DFT results

[r2SCAN] Ca2Y2TeSe3 (space group I4/mmm, tetragonal): V/N = 26.2 A^3/atom
[r2SCAN] Hf3VB8 (space group P6/mmm, hexagonal): V/N = 9.3 A^3/atom
[HSE06] Mg2AlTaO6 (space group R3, rhombohedral): V/N = 10.2 A^3/atom
[HSE06] Mg7ZnO8 (space group Fm-3m, cubic): V/N = 9.3 A^3/atom
[r2SCAN] LaSn3As4 (space group R-3m, rhombohedral): V/N = 25.5 A^3/atom
[r2SCAN+U] BiMnGaO5 (space group P-1, triclinic): V/N = 11.7 A^3/atom
[optB86b-vdW] AcN (space group R3m, rhombohedral): V/N = 21.0 A^3/atom
[r2SCAN] HoTe (space group P63/mmc, hexagonal): V/N = 28.9 A^3/atom; vs experimental value: HoTe (Fm-3m): volume = 27.98 Å³/atom (diffraction)